Formula, System, Theory, Remark, Result, measured
"monoclinic P21/c phase of HfO2 with 6.25% of its cations replaced by Al, one adjacent cation plane after another along the c axis of the polar phase, and 1.56% of its O atoms removed for charge neutrality", "no external stress, supercell composition Hf30Al2O63", hybrid DFT (HSE06), not checked against measurements, calculated band gap (counting any defect levels) 5.78 eV, -
"180° domain wall parallel to (31-40) in AlN (wurtzite, P6_3mc)", "at +3% biaxial strain transverse to the polar axis, IDB* domain wall, kink-to-kink distance 3½ cells, step carried by the kinks already present", r²SCAN+rVV10, not checked against measurements; small changes of the gap are unreliable, "calculated band gap (of a single domain, on the supercell's k-mesh) 4.26 eV; calculated band gap (with the walls, on the supercell's k-mesh) 4.16 eV; valence band edge relative to a single domain's 0.07 eV; conduction band edge relative to a single domain's -0.03 eV", -
"Ca+Zr co-substituted AlN in the zinc blende structure (cation site fractions: Ca 4.17%, Zr 4.17%)", "cell and ions relaxed to zero stress, single Al44Ca2Zr2N48 SQS cell", HSE06 on r²SCAN+rVV10 geometries, this method missed its lab check, calculated band gap (counting any defect levels) 3.17 eV, -
Hf0.5Zr0.5O2 (polar orthorhombic Pca2₁) doped with Ca on 3.12% of the cation sublattice and charge-balanced by vacancies on 1.56% of O sites, "on a (001) polar-phase template at -2% epitaxial strain, in its own energetically favored orientation, one Zr16Hf15CaO63 quasirandom configuration", DFT (LDA), not checked against measurements, calculated band gap (counting any defect levels) 3.58 eV, -
zinc blende GaN, "relaxed lattice, no epitaxial constraint", HSE06 on r²SCAN+rVV10 geometries, this method missed its lab check, calculated band gap 3.07 eV, -
w-ZnO:Mg with Mg at 50% of cation sites, "(0001) film, -2% biaxial strain, one Zn24Mg24O48 SQS", HSE06 on r²SCAN+rVV10 geometries, this method missed its lab check, calculated band gap (counting any defect levels) 3.72 eV, -
tetragonal (P42/nmc) ZrO2 with uncompensated vacancies on 3.12% of the O sites, "stress-free, Zr32O62 cell", HSE06 on r²SCAN+rVV10 geometries, not checked against measurements, calculated band gap (counting any defect levels) 1.90 eV, -
sphalerite-type Al0.67Sc0.33N with Y occupying 12.5% of the cation sublattice, "cell and ions relaxed to zero stress, single Al26Sc16Y6N48 SQS cell", DFT (r2SCAN), the same calculation in HSE06 missed its lab check, calculated band gap (counting any defect levels) 2.84 eV, -
"vdW heterobilayer (top layer HfS2, bottom layer GaS, parallel alignment, AbbA BcA stacking)", "stacking written from the bottom layer up, anion sites capitalized, lattice mismatch fully accommodated by strain", HSE06 on r²SCAN+rVV10 geometries, not checked against measurements, calculated band gap 1.67 eV, -
"tetragonal P42/nmc HfO2 with Ga and Ta substituting 12.5% and 12.5% of the cations, respectively", "cell and ions relaxed to zero stress, single Hf24Ga4Ta4O64 SQS cell", r²SCAN+rVV10, "not checked against measurements; the tetragonal cell is distorted, and is tetragonal only on average", calculated band gap (counting any defect levels) 4.29 eV, -
HfO2 (polar orthorhombic Pca2₁) doped with Be on 6.25% of the cation sublattice and charge-balanced by vacancies on 3.12% of O sites, "no applied stress, Hf30Be2O62 quasirandom supercell (one configuration), homogeneous reversal via polar-spacer layer interchange", HSE06 on r²SCAN+rVV10 geometries, another path to the same state is lower, calculated band gap (at the transition state) 5.86 eV, -
"tetragonal (P42/nmc) ZrO2 with Ce on 12.5% of the cation sites, with the dopants filling adjacent cation planes in turn, normal to the polar phase's a axis", "stress-free, Zr28Ce4O64 cell", HSE06 on r²SCAN+rVV10 geometries, not checked against measurements, calculated band gap (counting any defect levels) 4.10 eV, -
"Gd-substituted Pbca ZrO2 (antipolar orthorhombic), Gd/(all cations) = 6.25%, compensating O vacancy site fraction = 1.56%", "on a (001) polar-phase template at +1% epitaxial strain, in its own energetically favored orientation, one Zr30Gd2O63 quasirandom configuration", DFT (LDA), not checked against measurements; 4f levels left out, calculated band gap (counting any defect levels) 3.41 eV, -
HfO2 in the polar orthorhombic Pca2_1 phase, "(111) film at 0% in-plane biaxial strain, single-domain switching via the tetragonal structure", HSE06 on r²SCAN+rVV10 geometries, -, calculated band gap (at the transition state) 6.43 eV, -
HfO2:Ni (6.25 cat%) in the monoclinic P21/c phase with compensating V_O on 3.12% of sites, "cell and ions relaxed to zero stress, single Hf30Ni2O62 SQS cell", HSE06 on r²SCAN+rVV10 geometries, not checked against measurements, calculated band gap (counting any defect levels) 4.40 eV, -
perovskite-structured NaTaO3, "-1% biaxial strain in the (001) film plane, Pnma symmetry", DFT (PBEsol), not checked against measurements, calculated band gap 2.64 eV, -
single-layer ZrSe2 capped with an oppositely oriented SnSe2 monolayer in the AbC BaC arrangement, "stacking written from the bottom layer up, anion sites capitalized, lattice mismatch fully accommodated by strain", rev-vdW-DF2 with spin-orbit coupling, not checked against measurements, calculated band gap 0.25 eV, -
NaCl-type Al0.83Sc0.17N with La substituting 2.08% of the cations, "cell and ions relaxed to zero stress, single Al39Sc8LaN48 SQS cell", DFT (r2SCAN), the same calculation in HSE06 missed its lab check, calculated band gap (counting any defect levels) 1.86 eV, -
tetragonal (P42/nmc) HfO2 with Mg on 3.12% of the cation sites and compensating vacancies on 1.56% of the O sites, "clamped to the polar phase's (001) plane at +1% biaxial strain, in its own lowest orientation, one quasi-random Hf31MgO63 cell", HSE06 on r²SCAN+rVV10 geometries, "not checked against measurements; the tetragonal cell is distorted, and is tetragonal only on average", calculated band gap (counting any defect levels) 5.78 eV, -
layered hexagonal (held flat) AlN with B on 16.7% of the cation sites, "clamped to the wurtzite phase's (0001) plane at -3% biaxial strain, one quasi-random Al40B8N48 cell", HSE06 on r²SCAN+rVV10 geometries, this method missed its lab check, calculated band gap (counting any defect levels) 4.26 eV, -
tetragonal (P42/nmc) HfO2 with uncompensated vacancies on 1.56% of the O sites, "clamped to the polar phase's (001) plane at -2% biaxial strain, in its own lowest orientation, Hf32O63 cell", HSE06 on r²SCAN+rVV10 geometries, not checked against measurements, calculated band gap (counting any defect levels) 2.62 eV, -
bulk tetragonal PbTiO3 (space group P4mm), at -3% biaxial strain in its (001) plane, HSE06 on r²SCAN+rVV10 geometries, not checked against measurements, calculated band gap 3.02 eV, -
"titanium-doped tetragonal-phase Hf0.5Zr0.5O2 (P42/nmc), doping level 9.38% of cation sites", "cell and ions relaxed to zero stress, single Zr15Hf14Ti3O64 SQS cell", HSE06 on r²SCAN+rVV10 geometries, not checked against measurements, calculated band gap (counting any defect levels) 5.07 eV, -
wurtzite-structure Zn0.67Mg0.33O with 4.17% cation-site occupancy by aluminum and 2.08% charge-compensating metal-site vacancies, "cell and ions relaxed to zero stress, single Zn29Mg16Al2O48 SQS cell", hybrid DFT (HSE06), this method missed its lab check, calculated band gap (counting any defect levels) 2.79 eV, -
rutile cell of 8 TiO2 formula units with 2 Ti replaced with Al and 1 O atom removed, "lowest-energy configuration found, (100) film coherently strained to RuO2, space group P1", DD-PBE0 on r²SCAN+rVV10 geometries, not checked against measurements; functionals give different space groups, calculated band gap 3.78 eV, -
"HfO2, orthorhombic Pbca, antipolar, V_O site fraction 3.12%, uncompensated", "no external stress, supercell composition Hf32O62", DFT (PBEsol), not checked against measurements, calculated band gap (counting any defect levels) 1.37 eV, -
alpha-vanadia, -, RPBE//rev-vdW-DF2, has imaginary modes; on a k-mesh that can miss the band edges, calculated band gap 1.85 eV, "optical gap 2.3 eV (orthorhombic layered (Pmmn), single crystal, 300 K, transmission EELS)"
"tellurium-doped tetragonal-phase ZrO2 (P42/nmc), doping level 6.25% of cation sites", "cell and ions relaxed to zero stress, single Zr30Te2O64 SQS cell", hybrid DFT (HSE06), "not checked against measurements; the tetragonal cell is distorted, and is tetragonal only on average", calculated band gap (counting any defect levels) 4.67 eV, -
non-polar orthorhombic (Pbcn) HfO2 with Ca on 3.12% of the cation sites and compensating vacancies on 1.56% of the O sites, "clamped to the polar phase's (111) plane at +3% biaxial strain, in its own lowest orientation, one quasi-random Hf31CaO63 cell", r²SCAN+rVV10, not checked against measurements, calculated band gap (counting any defect levels) 4.27 eV, -
brookite cell of 8 TiO2 units with hafnium on 1 of its titanium sites, "cell and ions fully relaxed at 0 GPa, P1", HSE06 on r²SCAN+rVV10 geometries, not checked against measurements; the brookite cell's phonons weren't tested, calculated band gap 4.01 eV, -
wurtzite AlN with 8.33% Ca and 8.33% Ti on the cation sublattice, "cell and ions relaxed to zero stress, single Al40Ca4Ti4N48 SQS cell", hybrid DFT (HSE06), this method missed its lab check, calculated band gap (counting any defect levels) 3.05 eV, -
monoclinic (P21/c) ZrO2 with Y on 18.8% of the cation sites and compensating vacancies on 4.69% of the O sites, "stress-free, one quasi-random Zr26Y6O61 cell", DFT (r2SCAN), not checked against measurements, calculated band gap (counting any defect levels) 4.06 eV, -